Computed values

r2SCAN, of the electrons alone, at long wavelengths predicts that cadmium telluromolybdate in P-421m has a refractive index of 2.101 and a birefringence of 0.239. Experiment gives it a size of the birefringence of 0.2868 (at 514 nm, optically negative, ordinary less extraordinary index).

PBEsol+U, of the electrons alone, at long wavelengths predicts that Nb2LiO5 in P-1 has a refractive index of 2.384 and a birefringence of 0.240.

HSE06, on the structure from r2SCAN+U, of the electrons alone, at long wavelengths predicts that VAl3O6 in R3 has a refractive index of 1.882 and a birefringence of 0.033.

HSE06, on the structure from r2SCAN, of the electrons alone, at long wavelengths gives FeSrSbO5 in Pbam a refractive index of 1.960 and a birefringence of 0.188.

HSE06, on the structure from r2SCAN+rVV10, of the electrons alone, at long wavelengths predicts that InGd3O6 in Ia-3 has a refractive index of 1.954 and a birefringence of 0.000.

HSE06, on the structure from r2SCAN+U, of the electrons alone, at long wavelengths gives MnMgF5 in C2/c a refractive index of 1.500 and a birefringence of 0.081.

HSE06, of the electrons alone, at long wavelengths predicts that tetragonal copper(II) chromite in I41/amd has a refractive index of 2.266 and a birefringence of 0.066.

r2SCANh, of the electrons alone, at long wavelengths predicts that LaMoO4 in P21/c has a refractive index of 2.344 and a birefringence of 0.324.

HSE06, on the structure from r2SCAN+U+rVV10, of the electrons alone, at long wavelengths predicts that α-manganese molybdate has a refractive index of 1.928 and a birefringence of 0.093. In experiments on it, the refractive index is 2.11 (mean index, strongly birefringent).

HSE06, on the structure from r2SCAN+U, of the electrons alone, at long wavelengths predicts that CoSr2TeO6 in R-3 has a refractive index of 1.948 and a birefringence of 0.014.

HSE06, on the structure from r2SCAN+U, of the electrons alone, at long wavelengths gives FeGeSbO6 in P42nm a refractive index of 2.098 and a birefringence of 0.123.

PBEsol, of the electrons alone, at long wavelengths predicts that Mg2BO3F in Pnma has a refractive index of 1.641 and a birefringence of 0.069.

HSE06, on the structure from r2SCAN+U, of the electrons alone, at long wavelengths predicts that Gd2MoO6 in I41/acd has a refractive index of 2.032 and a birefringence of 0.002.

r2SCAN, of the electrons alone, at long wavelengths gives Pb2B2O5 in P1 a refractive index of 2.067 and a birefringence of 0.083.

r2SCAN, of the electrons alone, at long wavelengths gives beta-magnesium molybdate a refractive index of 1.779 and a birefringence of 0.029. As measured, MgMoO4 (C2/m) has a refractive index of 1.84 (powder, at 589 nm, greatest principal value, grain immersion in white light).

HSE06, on the structure from r2SCAN+U, of the electrons alone, at long wavelengths predicts that tetragonal strontium nickel molybdate has a refractive index of 2.174 and a birefringence of 0.003.

r2SCAN, of the electrons alone, at long wavelengths predicts that Sr2Hf3O8 in C2/m has a refractive index of 1.880 and a birefringence of 0.168.

r2SCAN, of the electrons alone, at long wavelengths gives digallium tritelluride in Cc a refractive index of 3.094 and a birefringence of 0.162.